Calculations on rhombohedral Sn4GeSTe4 [R3m] (under biaxial strain of +1% in the (11-20) plane) with DFT-PBE yield an a-axis length of 4.408 Å, a c-axis lattice parameter of 55.74 Å, a theoretical density of 5.835 g/cm³, a mean nearest-neighbour (NN) spacing of 2.975 Å, a smallest first-neighbour distance of sulfur of 2.815 Å and a distance from sulfur to the furthest atom in its first coordination sphere of 3.202 Å.
With DFT-PBEsol, we obtain for triclinic InAl5As3P3 [P1] an a-axis length of 6.897 Å, a unit-cell edge length b of 6.902 Å, a c-axis lattice parameter of 6.907 Å, a theoretical density of 3.507 g/cm³, a mean nearest-neighbour (NN) spacing of 2.404 Å and a smallest first-neighbour distance of indium of 2.530 Å.
Calculations on cubic TiZr3Se8 [P-43m] with DFT-PBEsol yield a theoretical density of 5.806 g/cm³, a mean nearest-neighbour (NN) spacing of 2.598 Å, an a-axis length of 6.485 Å and a mean first-shell distance ⟨R⟩ for the Se site of 2.634 Å.
With PET-OMat-S+D3(BJ) (machine-learned potential), we obtain for trigonal In4Te2SeS [P3m1] (remark: without LO-TO splitting) a maximum zone-center phonon frequency (no LO-TO splitting) of 231 1/cm.
With DFT (LDA), we obtain for Al2PSb [P3m1] (-1.5% uniaxial strain along [11-20]) a lowest zone-centre optic mode frequency (negative when imaginary) of 63.47 1/cm.
Calculations on a sheet of TiBr3 with r2SCAN+rVV10 yield an ionization potential (IP) of 5.5 eV.
With DFT-PBEsol, we obtain for tetragonal Hf2CaBaO6 [P4/mmm] (keeping the BaSrHf2O6 lattice) an average electron effective mass of 0.48 m0.
With PET-OMat-S (machine-learned potential), we obtain for trigonal Ti2ZrN3 [P-3m1] (under 2.5 GPa) an average volume per atom of 10 Å3/atom.
Calculations on tetragonal Ni3Pt3FeMn [P-4m2] with MACE-MPA-0 (machine-learned potential) yield a lowest zone-centre optic mode frequency (negative when imaginary) of 90.43 1/cm.
Calculations on tetragonal Sn2SSe [P4/mmm] (under uniaxial strain of +1.6% in the [100] direction, other dimensions fixed) with SevenNet-0 (machine-learned potential) yield a lowest zone-centre optic mode frequency (negative when imaginary) of -125.8 1/cm.
With DFT-PBE, we obtain for hexagonal CaFCl [P6_3/mmc] (uniaxially strained by +0.75% along [1-100]) an average volume per atom of 19 Å3/atom. Measurements on unstrained CaFCl (P4/nmm) find a volume of 17.23 Å³/atom (diffraction).
Calculations on B2 RuTi [Pm-3m] (uniaxially strained by -2.4% along [110]) with DFT-PBE yield an average DOS within approximately ±0.2 eV of the Fermi level of 0.257 states/eV per atom, a mean magnitude of the group velocity on the Fermi surface of 7.087 10⁵ m/s, a strain-induced change in total energy of 7.037 meV per atom and a uniaxial tensile stress (negative in compression) of -6.205 GPa.